{"formula": "BaSrZr₂O₆", "sg": "#51", "case": "Pmma order with 33% unlike pairs", "xc": "rigid-ion Morse (force field)", "atomic volume [Å3/atom]": 14.5}
{"formula": "ZrAu₅Ag₂", "sg": "#139", "xc": "MACE-MPA-0 (machine-learned potential)", "atomic volume [Å3/atom]": 18.5}
{"formula": "BaSrAl4S8", "sg": "C222", "case": "-2% biaxial strain in the (100) plane", "xc": "PET-MAD-S 1.6 (machine-learned potential)", "atomic volume [Å3/atom]": 24.0}
{"formula": "SnMo3SSe7", "sg": "Pm", "xc": "GFN1-xTB (tight binding)", "remark": "doubtful: it relaxed to a cell whose proportions differ from the given one's by over 8%", "atomic volume [Å3/atom]": 20.0}
{"formula": "Ti₄WCu₃", "sg": "#123", "case": "-4.5% biaxial strain in the (100) plane", "xc": "EAM (force field)", "atomic volume [Å3/atom]": 14.9}
{"formula": "MgLa₂CoAu", "sg": "#123", "xc": "MACE-MPA-0 (machine-learned potential)", "atomic volume [Å3/atom]": 26.5}
{"formula": "ordered Si₁.₅Sn₀.₅C", "sg": "#156", "case": "+1.5% biaxial strain in the (0001) plane", "xc": "PBEsol", "atomic volume [Å3/atom]": 15.5}
{"formula": "InPbBi", "sg": "#8", "xc": "HSE06", "atomic volume [Å3/atom]": 30.8}
{"formula": "TaMoSi₂C₄", "sg": "#156", "case": "P3m1 order with 10% unlike pairs", "xc": "r2SCAN", "atomic volume [Å3/atom]": 11.9}
{"formula": "Cs₂GeClBr₃", "sg": "#71", "xc": "r2SCAN", "atomic volume [Å3/atom]": 37.6}
{"formula": "GeSiO4", "sg": "I41md", "case": "-3% biaxial strain in the (001) plane", "xc": "PBEsol", "atomic volume [Å3/atom]": 8.3}
{"formula": "Li₃UO₄", "sg": "#139", "xc": "SevenNet-l3i5 (machine-learned potential)", "atomic volume [Å3/atom]": 10.7}
{"formula": "ZrV₂C", "sg": "#63", "case": "+1.2% biaxial strain in the (010) plane", "xc": "PET-OMat-S (machine-learned potential)", "atomic volume [Å3/atom]": 13.1}
{"formula": "Fe₂Pd₃Pt₂Ni", "sg": "#38", "case": "-1.5% uniaxial strain along [010]", "xc": "SOGGA", "atomic volume [Å3/atom]": 13.3}
{"formula": "In2TeSe", "sg": "Fmmm", "case": "-2.25% biaxial strain in the (010) plane", "xc": "PBEsol", "atomic volume [Å3/atom]": 27.7}
{"formula": "C₈H₉N₃O₂Se₂", "sg": "#2", "xc": "LDA", "atomic volume [Å3/atom]": 10.0}
{"formula": "BaSrAg₂P₂", "sg": "#164", "xc": "PBEsol", "atomic volume [Å3/atom]": 23.8}
{"formula": "SbAsTe₃", "sg": "#12", "xc": "r²SCAN+D3(BJ)", "atomic volume [Å3/atom]": 30.7}
{"formula": "fcc Ar", "sg": "#225", "xc": "r²SCAN+D3(BJ)", "atomic volume [Å3/atom]": 37.1}
{"formula": "Hf6CoSe2", "sg": "P-62m", "case": "+2.4% uniaxial strain along [1-100]", "xc": "PBEsol", "atomic volume [Å3/atom]": 18.4}
{"formula": "Ca₃GeO", "sg": "#74", "case": "+1.5% uniaxial strain along [010]", "xc": "r2SCAN", "atomic volume [Å3/atom]": 21.1, "measured": "unstrained Ca3GeO (Pm-3m): volume = 21.14 Å³/atom (diffraction)"}
{"formula": "RbNaIrF₆", "sg": "#149", "xc": "HSE06", "atomic volume [Å3/atom]": 18.9}
{"formula": "PdPt₂Si₄", "sg": "#166", "case": "-1.6% biaxial strain in the (0001) plane", "xc": "CHGNet 0.3.0 (machine-learned potential)", "atomic volume [Å3/atom]": 15.6}
{"formula": "BeAsP", "sg": "Pna21", "xc": "r2SCAN", "atomic volume [Å3/atom]": 18.0}
{"formula": "PdCoPt4", "sg": "Pmmm", "xc": "GAM", "remark": "doubtful", "atomic volume [Å3/atom]": 15.2}
{"formula": "Y5Mn3Sb8", "sg": "R-3m", "xc": "r2SCAN", "atomic volume [Å3/atom]": 27.5}
{"formula": "Fe₃CoN₄", "sg": "#215", "xc": "r2SCAN", "atomic volume [Å3/atom]": 9.3}
{"formula": "CuRuTi2", "sg": "P4/mmm", "xc": "r2SCAN", "atomic volume [Å3/atom]": 14.4}
{"formula": "MoPd₇", "sg": "#139", "case": "-0.75% biaxial strain in the (100) plane", "xc": "r2SCAN", "atomic volume [Å3/atom]": 14.8}
{"formula": "Pb₅S₂SeTe₂", "sg": "#107", "xc": "r2SCAN", "atomic volume [Å3/atom]": 31.3}
{"formula": "CrV₃P₄", "sg": "#6", "case": "-1% biaxial strain in the (001) plane", "xc": "PET-MAD-S 1.6 (machine-learned potential)", "atomic volume [Å3/atom]": 12.7}
{"formula": "CoMn", "sg": "P3m1", "case": "-2.4% biaxial strain in the (10-10) plane", "xc": "CHGNet 0.3.0 (machine-learned potential)", "atomic volume [Å3/atom]": 10.3}